ordered TiGe$_{0.25}$Si$_{1.75}$ (space group P$\bar{1}$, #2), (010) facet by r²SCAN+rVV10 → work function 4.25 eV
YSc$_5$Pd$_6$ (space group P4/mmm, #123), (216) facet by r²SCAN → work function 3.33 eV
Fe$_3$Pt$_4$Al (space group Pmmm, #47), (111) facet by r²SCAN → work function 4.67 eV
ThGe$_2$ (space group Cmmm, #65), (130) facet by r²SCAN → work function 3.89 eV
NdCo₂B₂ (space group I4/mmm), (116) facet, without spin polarization by r²SCAN → work function 3.54 eV
Cr$_2$Rh$_3$ (space group I4/mmm, #139), (105) facet by r²SCAN+rVV10 → work function 4.67 eV
NbRhGe (space group Pnma), (112) surface by r²SCAN+rVV10 → work function 4.70 eV
L10 MnAl, (100) facet by r²SCAN → work function 4.10 eV
Pb$_5$Bi$_4$ (space group P2$_1$/m, #11), (100) facet by r²SCAN+rVV10 → work function 4.18 eV
Ti2NbPd (space group Fm-3m), (210) surface by r²SCAN → work function 3.77 eV
SrCa$_2$Ag (space group Cmcm, #63), (001) facet by r²SCAN → work function 2.69 eV
VRh$_4$Pt$_4$ (space group I4/mmm, #139), (411) facet by r²SCAN → work function 5.04 eV
Ti$_5$VIr$_6$ (space group Immm, #71), (112) facet by r²SCAN → work function 4.21 eV
PdCd$_3$ (space group I4/mmm, #139), (213) facet by r²SCAN → work function 4.16 eV
Sc$_6$As$_5$Te (space group C2/m, #12), (131) facet by r²SCAN+rVV10 → work function 3.90 eV
W, (310) facet by r²SCAN → work function 4.07 eV; vs measured: work function 4.6 eV ((310) face, bias-dependent single-photon photoemission onset)
PrPdSb (space group P63/mmc), (10-13) surface by r²SCAN → work function 3.00 eV
Ti$_8$C$_2$N$_3$ (space group C2/m, #12), (001) facet by r²SCAN → work function 4.76 eV
Hf$_2$Fe$_3$Si (space group P6$_3$/mmc, #194), (21$\bar{3}$0) facet by r²SCAN → work function 3.99 eV
PrRhI (space group P$\bar{3}$m1, #164), (0001) facet by r²SCAN+rVV10 → work function 4.74 eV
ScRhSi (space group Pnma, #62), (101) facet by r²SCAN+rVV10 → work function 3.49 eV
BaPd$_3$Au$_2$ (space group P6/mmm, #191), (21$\bar{3}$0) facet by r²SCAN → work function 3.59 eV
FeRh4Si2 (space group Pnma), (103) surface by r²SCAN → work function 4.59 eV
PrIrSn$_2$ (space group Immm, #71), (103) facet by r²SCAN → work function 3.92 eV
Ti2Co3Sn (space group P-3m1), (11-22) surface by r²SCAN → work function 3.96 eV
LiPd$_3$ (space group Pm$\bar{3}$m, #221), (111) facet by r²SCAN → work function 4.64 eV
CrB-type YGe, (010) facet by r²SCAN → work function 2.48 eV
Os3PtAl4 (space group P4/mmm), (103) surface by r²SCAN → work function 4.82 eV
Ti3Mn2Rh (space group P4/mmm), (201) surface by r²SCAN → work function 3.72 eV
B2 ZrCo (space group Pm$\bar{3}$m, #221), (221) facet by r²SCAN → work function 3.41 eV
LiCuIn$_4$ (space group I422, #97), (301) facet by r²SCAN → work function 3.59 eV
Pd7Ag2 (space group P-31m), (10-10) surface by r²SCAN+rVV10 → work function 4.71 eV